Simulation summary

crystal, symmetry, functional, remark, formation energy [eV per atom], experiment
BaNaSi₄, P2/m, DFT (LDA), doubtful: it includes the strain energy of another functional's geometry, -0.2, -
SnSSe, I2₁2₁2₁, MACE-MPA-0 (machine-learned potential), -, -0.3, -
CsCuI₃, C222₁, DFT-PBE, doubtful: it includes the strain energy of another functional's geometry, -0.8, -
V₂O₅, Cmmm, DFT-PBEsol, -, -2.1, V2O5 (Pmmn): formation enthalpy = -373 kcal/mol (298 K)
NbSn₃S₄Se₄, Pm, PBE+D3(BJ), -, -0.4, -
Bi₃AlN₄, P4̄3m, revPBE, -, 0.5, -
ZrSi2N4, I-42d, DFT-PBEsol, doubtful: it includes the strain energy of another functional's geometry, -1.4, -
BaZrS3, P63/mmc, rev-vdW-DF2, doubtful: it includes the strain energy of another functional's geometry, -2.0, -
Ag₂CoSn, Fm3̄m, DFT (LDA), -, 0.3, -
Mn₆InSn, P6̄m2, PET-OMat-S (machine-learned potential), not the ground state, 0.2, -
PbSnCl₄, C2/m, rev-vdW-DF2, -, -1.2, -
LaZnSb₂, P4/nmm, MACE-MPA-0 (machine-learned potential), doubtful: it relaxed to a cell whose proportions differ from the given one's by over 8%, -0.7, -
Cs2PNO6, Pm, AM05, -, -1.6, -
LiNbO3, C2/c, DFT (LDA), doubtful: it includes the strain energy of another functional's geometry, -2.8, "LiNbO3 (rhombohedral, R3c): formation enthalpy = -1342 kJ/mol (powder, 298 K, oxide melt solution calorimetry with thermochemical cycle)"
Hf2S3Se, P3m1, DFT (LDA), doubtful: it includes the strain energy of another functional's geometry, -1.7, -
HgMgSnSe₂S₂, C2, DFT (LDA), doubtful: it includes the strain energy of another functional's geometry, -0.6, -